Compound	Symmetry	System	Method	Remark	Result	experiment
Cu2HgSiS4	Pmn21	-	HISS	-	volume 19.3 Å³ per atom	-
AgZnAlS3	Cm	-	vdW-DF3-opt1	-	hole mass (harmonic mean over directions) 1.170 m_e	-
S$_{8}$TiV$_{2}$W	Pmm2	-	optB86b-vdW	-	density of states within about 0.4 eV of the Fermi level 0.500 states/eV per atom; spin polarisation near the Fermi level 14.73 %; largest spin moment on one atom 0.759 μB	-
Ca$_{2}$CsKSb$_{2}$	P4mm	-	PET-OMAD-S+D3(BJ) (machine-learned potential)	-	formation energy -0.83 eV per atom	-
S	C2221	-	BEEF-vdW	without LO-TO splitting	highest zone-center phonon 488 cm⁻¹	S (orthorhombic S8, Fddd): highest zone-centre phonon = 470 cm⁻¹ (powder, Raman)
CaCu$_{2}$S$_{4}$Si	I$\bar{4}$2m	-	LDA	doubtful: it includes the strain energy of another functional's geometry	formation energy -0.97 eV per atom	-
S$_{5}$TeY$_{4}$	C2/m	-	HSE06	-	volume 27.7 Å³ per atom	-
C$_{3}$Ge$_{4}$Si$_{2}$Sn$_{3}$	Cm	-	HSE06	-	calculated band gap 0.00 eV	-
FeNb$_{2}$O$_{9}$Sr$_{3}$	P$\bar{3}$m1	-	MS0	doubtful: it includes the strain energy of another functional's geometry	formation energy -2.94 eV per atom	-
BaAg2Sb4	Fddd	-	MS1	-	density of states within about 0.4 eV of the Fermi level 0.230 states/eV per atom	-
MnCo2Ge	Fm-3m	+0.8% uniaxial strain along [111]	OFR2	-	volume 11.4 Å³ per atom	-
Ge$_{2}$RhSiSr	I4mm	-	r²SCAN+rVV10	-	formation energy -0.61 eV per atom	-
Ga$_{2}$In$_{2}$STe$_{3}$	P3m1	-1.5% biaxial strain in the (0001) plane	rVV10	without LO-TO splitting	highest zone-center phonon 269 cm⁻¹	-
Ba$_{3}$F$_{3}$N	P2$_{1}$/m	-	MS1	-	electron effective mass 0.71 electron masses	-
Pb$_{6}$SSe$_{5}$	C2/m	+1% biaxial strain in the (100) plane	HSE06	-	calculated band gap 0.72 eV	-
AlBaGaO$_{4}$	P1	-	HSE06	-	calculated band gap 5.46 eV	-
CoTi$_{2}$	I4/mmm	-	GGA-PBEsol	-	density of states within about 0.2 eV of the Fermi level 0.884 states/eV per atom; mean Fermi velocity 2.743 10⁵ m/s; spin polarisation near the Fermi level 5.40 %; largest spin moment on one atom 0.289 μB	-
AlAsGa$_{2}$N$_{2}$	P3m1	at 2 GPa	SG4	-	density of states within about 0.4 eV of the Fermi level 0.156 states/eV per atom	-
Ag$_{2}$RhZr	I4/mmm	-	r²SCAN	-	lowest optical phonon at the zone centre (negative if imaginary) 110.9 cm⁻¹; resistivity from phonons at 300 K (in the basal plane) 10.60 μΩ cm; resistivity from phonons at 300 K (along c) 29.11 μΩ cm; electron-phonon coupling constant λ 0.231; electrons' mean free path at 300 K 15.97 nm	-
RbHS	P21/m	+1.5% biaxial strain in the (010) plane	r²SCAN	-	lattice constant a 4.656 Å; lattice constant b 5.076 Å; lattice constant c 7.002 Å; density 2.428 g/cm³; mean distance to the nearest neighbour 1.924 Å; shortest distance from S to its first shell of neighbours 1.345 Å	-
Bi3La3LuSb3Y2	Cm	-	r²SCAN	-	formation energy -1.31 eV per atom	-
K5InO4	P2/m	-	r²SCAN	-	formation energy -1.23 eV per atom	-
AgAlBr$_{6}$Rb$_{2}$	Fm$\bar{3}$m	-	GGA-PBEsol	-	volume 29.5 Å³ per atom	-
HgMgO$_{2}$	R$\bar{3}$m	at 4 GPa	HSE06	-	lattice constant a 3.161 Å; lattice constant c 17.99 Å; density 8.220 g/cm³; mean distance to the nearest neighbour 2.003 Å; change in volume -3.835 %	-